Cd2HgZnSe4 in No. 8, under biaxial strain of +0.8% in the (001) plane | DFT-HSE06 | calculated energy band gap 1.09 eV
MgTi2C in No. 194 | DFT-PBEsol | lowest optical-branch frequency at the BZ center (negative for an imaginary mode) 27.46 cm^-1 | ab-plane electron-phonon resistivity at 300 K 20.20 μΩ·cm | c-axis ρe-ph at 300 K 56.66 μΩ·cm | electron-phonon interaction constant lambda 0.254 | average distance an electron travels between collisions at 300 K 6.642 nm
ordered CdS0.5Se0.5 in No. 141 | DFT-r2SCAN | lowest optical-branch frequency at the BZ center (negative for an imaginary mode) 50.17 cm^-1
Al5PAs2Sb2 in No. 44 | r²SCANh | calculated direct band gap 1.779 eV
LuYO3 in No. 10 | DFT-HSE06 | calculated energy band gap 5.64 eV
ferruccite (NaBF4), under 1.5 GPa | DFT-r2SCAN | lowest optical-branch frequency at the BZ center (negative for an imaginary mode) 37.72 cm^-1
BaNiAs in No. 187 | DFT-PBEsol | density of states within about 0.2 eV of the Fermi energy 0.952 states/eV per atom | average vF 2.963 10⁵ m/s | GH 30.05 GPa | isotropic Young's modulus in the Voigt–Reuss–Hill (VRH) scheme 78.75 GPa | single-crystal elastic constant C11 118.3 GPa | single-crystal elastic constant C12 67.13 GPa
Ca4AsPO in I4mm | DFT-r2SCAN | formation enthalpy -1.93 eV/atom
W3MoS3Se5 in No. 156, under 1.5 GPa | r²SCAN+D3(BJ) (remark: without LO-TO splitting) | highest-frequency Γ mode without LO–TO splitting 426 cm^-1
LiHfIrSi in F-43m | HSE12 | calculated direct band gap 3.339 eV
rock-salt TiN in No. 225, under biaxial strain of +0.5% in the (001) plane | DFT-PBEsol | density of states within about 0.2 eV of the Fermi energy 0.404 states/eV per atom | average vF 7.275 10⁵ m/s | direction-averaged ωp 7.856 eV | unscreened plasma energy in the basal plane 7.829 eV | Drude ħω_p (c-axis component) 7.911 eV | direction-averaged ρλ 5.994 10⁻¹⁶ Ω m² [expt.: unstrained TiN (Fm-3m): plasma energy = 7 eV]
Y3CuPbS7 in No. 173 | DFT-r2SCAN (remark: without LO-TO splitting) | highest-frequency Γ mode without LO–TO splitting 350 cm^-1
Hf3ZrGe4Sb4 in No. 107 | DFT-r2SCAN | density 9.331 g/cm^3 | average nearest-neighbor distance 2.832 Å | lattice constant a 5.382 Å | unit cell dimension c 17.25 Å | average distance between Hf and its 9 nearest neighbours 2.931 Å | average distance between Zr and its 9 nearest neighbours 2.938 Å
Cd4SSe2Te in No. 115, under 4 GPa | DFT-HSE06 | calculated energy band gap 1.52 eV
Pt4AgTiCu4 in No. 47 | DFT-PBEsol | density of states within about 0.2 eV of the Fermi energy 0.513 states/eV per atom
ZrTaWMo in No. 6 | DFT-r2SCAN | room-temperature resistivity 20.8 μΩ·cm
NbIr in No. 11 | SOGGA11 | average volume per atom 16.2 Å3/atom [expt.: NbIr (P4/mmm): volume = 15.68 Å³/atom (diffraction)]
ordered Rb1.5K0.5Po in No. 115 | PET-MAD-S 1.6 (machine-learned potential) | transverse wave speed cT in a polycrystalline solid 1.333 km/s | θD from elastic constants 117.4 K
RuPdO4 in Cmmm | DFT-PBEsol | average volume per atom 10.5 Å3/atom
KCuGaBO4 in No. 82 | RPA@r²SCAN | formation enthalpy -1.83 eV/atom
Ga3Al3TeSe2S3 in No. 157, under biaxial strain of +2% in the (0001) plane | DSH+SOC | calculated energy band gap 2.31 eV
Mg3CdZn2Se6 in No. 1 | DFT-r2SCAN | static dielectric constant 8.1
VAs2 in No. 181 | DFT-HSE06 | calculated energy band gap 0.00 eV
ordered Si0.5Ge0.25Sn0.25 in No. 42, +1.5% strain applied along the [001] axis | r²SCAN+rVV10 | calculated energy band gap 0.00 eV